First-principles data

Compound & Symmetry & Case & experiment & Functional & Remark & Result \\
\hline
HfNbC$_{2}$ & R$\bar{3}$m & - & - & r2SCAN & - & V/N 11.8 Å^3/atom \\
ordered CdS$_{0.25}$Se$_{0.25}$Te$_{0.5}$ & R3m & - & - & Stillinger-Weber (force field) & - & C44 23.65 GPa \\
BaCrSb$_{2}$ & I4/mmm & +2.4% uniaxial deformation along [100], cell otherwise fixed & - & PBE & - & mean distance to the closest neighbouring atom 3.058 Å; d$_{min}$(Sb–first shell) 2.749 Å; longest Sb bond length in the first coordination shell 3.149 Å \\
zinc metasilicate (ZnSiO$_{3}$) & C2/m & - & - & GW (G0W0@PBE) & - & computed bandgap 5.13 eV \\
WZ indium phosphide & - & - & InP (P63mc): band gap = 1.42 eV (nanostructure, 300 K, photoluminescence) & PBEsol & - & computed E$_{g}$^dir 0.635 eV \\
In2B2N3As & P-6m2 & - & - & rev-vdW-DF2 & - & DOS near E$_{F}$ (about ±0.2 eV) 0.281 states/eV per atom \\
silicon carbide (SiC) & P3m1 & +0.75% equibiaxial strain in (0001) & unstrained SiC (α, P63mc): static permittivity = 9.8 & PBE & - & static ε$_{r}$ 10.5 \\
LiEuBi & Pnma & - & - & PBE+U & - & V/N 28.8 Å^3/atom \\
ordered AlP$_{0.5}$As$_{0.5}$ & Cm & - & - & PBE & doubtful & conduction-band effective mass 0.31 m₀ \\
BaSrZr$_{2}$O$_{6}$ & Pmm2 & -0.5% [010] uniaxial strain & - & MACE-MPA-0 (machine-learned potential) & - & V/N 15.1 Å^3/atom \\
MgCdSn$_{2}$O$_{6}$ & R3 & - & - & GW (G0W0@PBE) & - & computed E$_{g}$^dir 3.027 eV \\
NbMoNi$_{4}$Al$_{2}$ & P4/mmm & - & - & LDA & - & DOS near E$_{F}$ (about ±0.2 eV) 0.604 states/eV per atom \\
CaGaAl$_{2}$As & P3m1 & - & - & PET-OMAD-S (machine-learned potential) & - & minimum optical phonon frequency ω$_{min}$ at the Γ point (imaginary modes negative) 82.44 1/cm \\
antimony telluride (Sb$_{2}$Te$_{3}$) & R$\bar{3}$m & -3% equibiaxial strain in (0001) & - & PBE+D3(BJ) & - & strain perpendicular to the (0001) plane 3.217 % \\
h-BN & P63/mmc & at 2 GPa & - & rev-vdW-DF2 & - & (V − V$_{0}$)/V$_{0}$ -4.625 % \\
AgCd$_{2}$GaS$_{4}$ & Pmn2$_{1}$ & - & - & PET-OMAD-S (machine-learned potential) & - & formation energy -0.58 eV atom⁻¹ \\